[vdW-DF3-opt2] Co2TiSi [Fm-3m, #225]: formation energy = -0.68 eV/atom; vs measured: formation enthalpy -245.6 kJ/mol (powder, 298 K, high-temperature direct synthesis calorimetry)
[optB86b-vdW] antifluorite Na2S [Fm-3m]: formation energy = -1.15 eV/atom; vs measured: formation enthalpy -364.8 kJ/mol (298 K)
[MS2] orthorhombic ZnSiN2 [Pna21, #33]: formation energy = -0.80 eV/atom
[vdW-DF2] AlB2-type ScB2 [P6/mmm]: formation energy = -0.76 eV/atom; vs measured: formation enthalpy -63.3 kcal/mol, or -0.915 eV/atom (298 K)
[optB88-vdW] C16 CuAl2: formation energy = -0.17 eV/atom; vs measured: formation enthalpy -40.2 kJ/mol (θ)
[DFT-HSE06] Ru3Sn7 [Im-3m, #229]: formation energy = -0.27 eV/atom
[r2SCANh] CsSmGeSe4 [P212121]: formation energy = -1.41 eV/atom
[DFT-r2SCAN] KBiSe2 [R-3m]: formation energy = -0.92 eV/atom
[DFT-HSE06] ScSI [Pmmn, #59]: formation energy = -1.86 eV/atom
[r2SCAN+U] BiMn2O5 [Pbam, #55]: formation energy = -1.81 eV/atom
[optB88-vdW] jeppeite (K2Ti6O13): formation energy = -3.21 eV/atom
[revTPSS] rock-salt TmAs: formation energy = -1.60 eV/atom; vs measured: formation enthalpy -72.8 kcal/mol, or -1.58 eV/atom (NaCl structure)
[PBE+D3] C15 ZrV2: formation energy = 0.06 eV/atom
[DFT (LDA)] chalcopyrite CuAlS2 [I-42d, #122]: formation energy = -0.88 eV/atom
[RPBE] AlB2-type TaB2: formation energy = -0.63 eV/atom; vs measured: formation enthalpy -52 kcal/mol (AlB2 type, 298 K)
[DFT-r2SCAN] 2H-SnS2 [P-3m1]: formation energy = -0.49 eV/atom; vs measured: formation enthalpy -40 kcal/mol, or -0.578 eV/atom (298 K)
[r2SCAN-L] 312 MAX phase Ti3GeC2: formation energy = -0.91 eV/atom
[DFT-r2SCAN] rhombohedral B4C [R-3m]: formation energy = -0.05 eV/atom; vs measured: formation enthalpy -71 kJ/mol (298 K)
[r2SCAN+rVV10] scheelite-type NaIO4 [I41/a, #88]: formation energy = -0.75 eV/atom; vs measured: formation enthalpy -429.3 kJ/mol (298.15 K)
[revPBE] SrBi2O6 [P-31m, #162]: formation energy = -1.23 eV/atom
[HSE06, corrected for spin-orbit coupling] BaTe4O9 [C2/c, #15]: formation energy = -1.31 eV/atom
[PBE+D3] rock-salt LiH: formation energy = -0.50 eV/atom; vs measured: formation enthalpy -90.54 kJ/mol (powder, 298.15 K, National Bureau of Standards evaluation of thermochemical measurements)
[r2SCAN+rVV10] H4B2O4 [P21/c]: formation energy = -1.44 eV/atom; vs measured: H4B2O4 (phase not stated): formation enthalpy -1410 kJ/mol, or -1.461 eV/atom (single crystal, 298.15 K, solution reaction calorimetry)
[DFT-PBE] tetragonal WSi2 [I4/mmm, #139]: formation energy = -0.34 eV/atom; vs measured: formation enthalpy -22.4 kcal/mol (tetragonal)
[r2SCAN+D3] magnesite (MgCO3): formation energy = -2.24 eV/atom; vs measured: formation enthalpy -261.7 kcal/mol (298 K)
[BEEF-vdW] delta-TaN [Fm-3m, #225]: formation energy = -0.74 eV/atom; vs measured: TaN (hexagonal): formation enthalpy -251 kJ/mol (298 K)
[rev-vdW-DF2] FeOCl [Pmmn]: formation energy = -1.17 eV/atom; vs measured: formation enthalpy -414.2 kJ/mol (powder, 298 K, calorimetry)
[PET-OMat (a learned potential that was trained on PBE), at its own relaxed structure and not DFT's] chalcocyanite (CuSO4): formation energy = -1.05 eV/atom; vs measured: formation enthalpy -771.4 kJ/mol, or -1.333 eV/atom (chalcocyanite, 298.15 K)
[MS2] CeB6 [Pm-3m]: formation energy = -0.53 eV/atom; vs measured: formation enthalpy -351.6 kJ/mol, or -0.5206 eV/atom (298 K)
[PBE+D3] CeN [Fm-3m, #225]: formation energy = -1.54 eV/atom; vs measured: formation enthalpy -326.6 kJ/mol (298 K)
[HSEsol] KV4O10 [Cmcm, #63]: formation energy = -2.47 eV/atom
[BLYP] cubic Laves phase SmRh2: formation energy = -0.75 eV/atom; vs measured: formation enthalpy -0.679 eV per atom (by direct synthesis calorimetry)